First-principles data

compound & symmetry & system & functional & remark & maximum zone-center phonon frequency (no LO-TO splitting) [cm⁻¹] & measured \\
\hline
Li2MgPb & Fm-3m & - & DFT (r2SCAN) & without LO-TO splitting & 322 & - \\
B$_4$PAsSb$_2$ & Cm & - & PET-OMAD-S (machine-learned potential) & without LO-TO splitting & 732 & - \\
Bi3AlO6 & R3 & - & DFT (PBE) & without LO-TO splitting & 591 & - \\
ordered In$_{0.5}$Ga$_{1.5}$TlP$_3$ & P$\bar{4}$m2 & - & PET-OMAD-S (machine-learned potential) & without LO-TO splitting & 341 & - \\
PdMnTe$_2$Se$_2$ & P2/m & - & PET-OMat-S (machine-learned potential) & without LO-TO splitting & 240 & - \\
hexagonal-diamond Ge & - & under uniaxial strain of -2.25% in the [11$\bar{2}$0] direction & Tersoff (force field) & without LO-TO splitting & 343 & unstrained Ge (4-layer polytype, P63/mmc): highest zone-centre phonon = 299 cm⁻¹ (powder, Raman) \\
Ge3Si & R3m & - & Tersoff (force field) & without LO-TO splitting & 427 & - \\
HfNbO₄ & C2/m, #12 & - & MACE-MPA-0 (machine-learned potential) & without LO-TO splitting & 617 & - \\
ordered In$_{0.5}$Ga$_{0.5}$Sb & P3m1 & - & PET-MAD-S 1.6 (machine-learned potential) & without LO-TO splitting & 204 & - \\
Na$_3$BrI$_2$ & P$\bar{3}$m1 & under biaxial strain of +2% in the (0001) plane & DFT (PBE) & without LO-TO splitting & 171 & - \\
InGa$_2$As$_2$Sb & Imm2 & under biaxial strain of +2% in the (001) plane & PET-OMat-S (machine-learned potential) & without LO-TO splitting & 232 & - \\
ordered Sn$_{0.25}$Si$_{0.75}$C & Amm2 & uniaxial strain ∥ [100]: +1.6%, transverse dimensions constant & GFN1-xTB (tight binding) & without LO-TO splitting & 802 & - \\
InAl$_2$Sb$_3$ & I$\bar{4}$m2 & - & SevenNet-l3i5 (machine-learned potential) & without LO-TO splitting & 277 & - \\
w-BN & P63mc & +0.8% biaxial strain in the (11-20) plane & DFT (PBEsol) & without LO-TO splitting & 1106 & unstrained BN (hexagonal layered (h-BN), P63/mmc): highest zone-centre phonon = 1365 cm⁻¹ (powder, Raman spectroscopy) \\
GeO$_2$ & I4$_1$/amd & - & rigid-ion Morse (force field) & without LO-TO splitting & 851 & GeO2 (rutile-type, P42/mnm): highest zone-centre phonon = 873 cm⁻¹ (300 K, micro-Raman spectroscopy) \\
BaGaGeH & P3m1 & - & DFT (r2SCAN) & without LO-TO splitting & 1185 & - \\
ordered Mg$_{0.75}$Zn$_{0.25}$O & R$\bar{3}$m & uniaxial strain ∥ [11$\bar{2}$0]: +1%, transverse dimensions constant & MACE-MPA-0 (machine-learned potential) & without LO-TO splitting & 572 & - \\
alpha-PbO & P4/nmm & - & rev-vdW-DF2 & without LO-TO splitting & 396 & - \\
ordered TaSi$_{0.5}$Ge$_{0.5}$ & Pmm2 & - & DFT (PBEsol) & without LO-TO splitting & 374 & - \\
ordered Mg$_{0.5}$Cd$_{0.5}$Te & R3m & - & DFT (PBEsol) & without LO-TO splitting & 249 & - \\
GaAlBAs3 & P3m1 & - & PET-MAD-S 1.6 (machine-learned potential) & without LO-TO splitting & 621 & - \\
ordered PbCdSeTe$_{0.5}$S$_{0.5}$ & P4/mmm & - & PET-MAD-S 1.6 (machine-learned potential) & without LO-TO splitting & 172 & - \\
InGaAlP3 & Imm2 & +2% biaxial strain in the (001) plane & DFT (PBEsol) & without LO-TO splitting & 410 & - \\
Ga2Al2Se3S & P3m1 & at 3 GPa & PBE+D3(BJ) & without LO-TO splitting & 486 & - \\